## ordered Ta$_{1.5}$Nb$_{0.5}$CSe$_2$ [Cm, No. 8]
DFT-LDA results
calculated band gap E$_g$: 0.00 eV

## cobalt digermanide (CoGe$_2$) [Cmce, No. 64], strained +5.4% in shear between [001] and [100]
AM05 results
calculated band gap E$_g$: 0.00 eV
observed: unstrained CoGe2 (phase not stated): band gap = 0 eV (metallic, no gap)

## Ag$_2$F$_5$OP [Imm2, No. 44]
HSE06 hybrid DFT results
ΔE$_f$: -1.92 eV per atom

## ScInCO [R-3m]
MS0 results
remark: doubtful: the gap is so narrow that the bands may be inverted
effective mass of electrons: 0.26 m0

## Sc3Zn2Cd [P4/mmm], on the lattice of Sc3Zn2In
vdW-DF2 results
electronic DOS in a window of about ±0.2 eV centered on the Fermi energy: 1.066 states/eV per atom

## ordered Zr$_{0.5}$Ti$_{0.5}$Ta$_5$ [C2/m, No. 12]
EAM (force field) results
Voigt–Reuss–Hill shear modulus: 63.78 GPa
isotropic Young's modulus in the Voigt–Reuss–Hill (VRH) scheme: 170.8 GPa
maximum phonon frequency at Γ (simulation cell): 227.9 cm-1
ΔE$_{mix}$ vs. Cmmm TiTa$_5$ and Cmmm ZrTa$_5$: -4.369 meV/atom
ν$_{VRH}$: 0.339
polycrystalline longitudinal sound velocity: 4.218 km s⁻¹

## ordered Ba$_{0.75}$Sr$_{0.25}$CaSn [Pm, No. 6]
PET-MAD-S 1.6 (machine-learned potential) results
B$_0$: 30 GPa

## ordered Sc$_{0.5}$In$_{0.5}$N [P4/nmm, No. 129]
HSE06 hybrid DFT results
calculated band gap E$_g$: 1.54 eV

## B$_2$GaP$_3$ [P3m1, No. 156], at 4 gigapascals
HSE06 hybrid DFT results
calculated band gap E$_g$: 0.63 eV

## MgSe$_2$ [C2/m, No. 12]
DFT (PBEsol) results
min. NN distance for Mg: 2.702 angstrom

## BaGeIn$_2$Zn [Imm2, No. 44]
PET-OMat-S (machine-learned potential) results
lowest q = 0 optical phonon frequency ν$_{opt}$ (minus sign if imaginary): 11.58 cm-1

## ordered Mg$_{0.5}$Cd$_{0.5}$S$_{0.5}$Te$_{0.5}$ [P3m1, No. 156], uniaxially strained by +1% along [0001]
DFT (PBEsol) results
volume per atom: 28.6 Å3/atom

## B6C [R-3m]
RPA@r2SCAN results
ΔE$_f$: -0.04 eV per atom

## Ga$_2$InP$_2$Sb [Cm, No. 8]
DFT-LDA results
calculated band gap E$_g$: 0.24 eV

## Rb2SiH6 [Fm-3m], on the lattice of Cs2SiH6
PET-OMAD-S (machine-learned potential) results
remark: without LO-TO splitting
maximum zone-center phonon frequency (no LO-TO splitting): 1702 cm-1
observed: unstrained Rb2SiH6 (Fm-3m): highest zone-centre phonon = 1742 cm⁻¹ (powder, Raman)

## ordered NiGa$_{0.5}$Al$_{0.5}$ [Fm$\bar{3}$m, No. 225]
DFT (PBEsol) results
ρ(300 K): 7.4 μΩ cm

## S [C2221]
rVV10 results
D$_{calc}$: 2.168 g/cm³
average nearest-neighbor distance ⟨d$_{NN}$⟩: 1.989 angstrom
unit-cell parameter a: 5.164 angstrom
b: 8.149 angstrom
c: 4.668 angstrom
average distance from the S site to its 2 nearest neighbors: 2.127 angstrom
observed: S (octahedral (orthorhombic), Fddd): density = 2.07 g/cm³ (273 K)

## As$_2$CaCs$_2$Mg [P$\bar{4}$m2, No. 115]
r2SCAN meta-GGA results
total (electronic + ionic) dielectric constant: 11.4

## ordered Sc$_{0.5}$Al$_{0.5}$N [P4/mmm, No. 123], +1.6% biaxial strain in (001), no Poisson relaxation
HSE06 hybrid DFT results
calculated minimum vertical band gap: 1.872 eV

## ordered BeZn$_{0.5}$Hg$_{0.5}$S$_2$ [P$\bar{4}$2m, No. 111], (001)-plane biaxial strain: +1%
AK13 results
relative permittivity ε$_r$ (electronic contribution, averaged over directions): 5.287
mean long-wavelength refractive index: 2.299
double refraction (n$_e$ − n$_o$): 0.044

## Ba2ZnH6 [P-3m1], +2.4% biaxial strain in the (0001) plane
r2SCAN meta-GGA results
ΔE vs. the undeformed cell: 5.232 meV/atom
half-trace of the in-plane stress tensor (compression negative): 2.516 GPa

## cubic indium(III) nitride, (001)-plane biaxial strain: +1.2%
PET-OMAD-S+D3(BJ) (machine-learned potential) results
ΔE vs. the undeformed cell: 1.775 meV/atom
half-trace of the in-plane stress tensor (compression negative): 1.514 GPa

## InGa4P3Sb2 [R3m], -1.5% biaxial strain in the (0001) plane
PET-OMAD-S+D3(BJ) (machine-learned potential) results
lowest q = 0 optical phonon frequency ν$_{opt}$ (minus sign if imaginary): 30.96 cm-1

## AlB$_4$Mo [P6/mmm, No. 191]
HSE12s results
calculated band gap E$_g$: 0.00 eV